According to MACE-MPA-0 (machine-learned potential), orthorhombic V5Mn6Si (vanadium manganese silicide) (No. 65) has an enthalpy of formation of -0.39 eV/atom. At the PBEsol+D3(BJ) level, monoclinic C4H9As7 (No. 11) (remark: doubtful: it includes the strain energy of another functional's geometry) shows an enthalpy of formation of 0.33 eV/atom. At the DFT-r2SCAN level, trigonal intermetallic Ru3RhCo6 (No. 156) (uniaxial [1-100] strain of +4.5%, laterally clamped) (remark: doubtful) shows a strain energy of 27.49 meV atom⁻¹ and a stress along the uniaxial loading direction (positive for tension) of 15.22 GPa. At the DFT-r2SCAN level, CrFe2S4 (Cm) (remark: doubtful: the cells may be in different spin or electronic states, so their differences needn't come from the stated change) shows a volume of 16.6 A^3/atom. At the EAM (force field) level, orthorhombic intermetallic MgZr6Al (No. 38) shows a volume of 22.4 A^3/atom. At the DFT (LDA) level, tetragonal intermetallic Y3RhZn2 (No. 123) (remark: doubtful) shows an average DOS within approximately ±0.2 eV of the Fermi level of 0.796 states/eV per atom. According to mBJ, MgMnMo2O8 (P2) (-0.5% biaxial strain in the (010) plane) has a computed band gap of 1.36 eV. At the DFT-PBEsol level, tetragonal Cd2SiO4 (No. 139) (in the unit cell of Ca2SiO4) shows a computed minimum direct energy gap of 2.018 eV. At the OFR2 level, B2 IrAl (uniaxial strain ε = +0.75% along [001]) (remark: doubtful) shows an average vF of 4.082 10⁵ m/s. At the DFT-r2SCAN level, SnSeO5 (C2/c) shows an enthalpy of formation of -1.08 eV/atom. According to DFT-PBEsol, monoclinic Pb2CdS2Se (No. 12) has an enthalpy of formation of -0.53 eV/atom. At the DFT-PBEsol level, tetragonal Sr4BaO5 (strontium barium oxide) (No. 87) shows a computed minimum direct energy gap of 2.468 eV. According to MEAM (force field), orthorhombic Si13C (No. 44) has a lowest Γ-point phonon frequency excluding acoustic modes (imaginary reported as negative) of 108.9 cm^-1. At the DFT-HSE06 level, monoclinic intermetallic Co3Ni3Cu (No. 8) shows a net magnetization of 1.24 μB/atom. According to DFT-HSE06, Hg2SeTe (P-4m2) has a computed band gap of 0.00 eV. According to DFT-r2SCAN, tetragonal intermetallic W2CoPd4Cu (No. 123) has an enthalpy of formation of 0.31 eV/atom. At the DFT-PBEsol level, orthorhombic SnAl2GeP4 (No. 42) shows a volume of 20.7 A^3/atom. At the DFT-r2SCAN level, cubic intermetallic FeAu (No. 221) (remark: not the ground state) shows a maximum local spin moment of 3.195 μB. Measurements on FeAu (P4/mmm) find an ordered moment of 2.5 μB (film, for Fe). At the v2-sregTM level, hexagonal intermetallic Sr2Zn3Al (No. 187) shows an average DOS within approximately ±0.2 eV of the Fermi level of 0.651 states/eV per atom. According to r2SCAN+D4+SOC, tetragonal Rb2SrCdSb2 (rubidium strontium cadmium antimonide) (No. 115) has a CBM effective mass of 0.13 m_e. At the CHGNet 0.3.0 (machine-learned potential) level, a two-dimensional (2D) nanosheet of Hg6TeS3Se2 (in-plane εxx = εyy = +1.6%) shows a strain energy of 1.104 meV atom⁻¹ and a mean normal membrane stress (tension positive) of 0.318 N/m. At the HSEsol level, KScSiSe2S2 (P21) shows a computed minimum direct energy gap of 2.952 eV. According to revTPSS, monoclinic Mg2Cd3ZnO6 (magnesium cadmium zinc oxide) (No. 10) (uniaxial strain ε = -0.5% along [010]) has a computed minimum direct energy gap of 0.764 eV. At the PET-OMat-S (machine-learned potential) level, monoclinic MgK2SiTeSe3 (No. 8) shows a volume of 29.7 A^3/atom.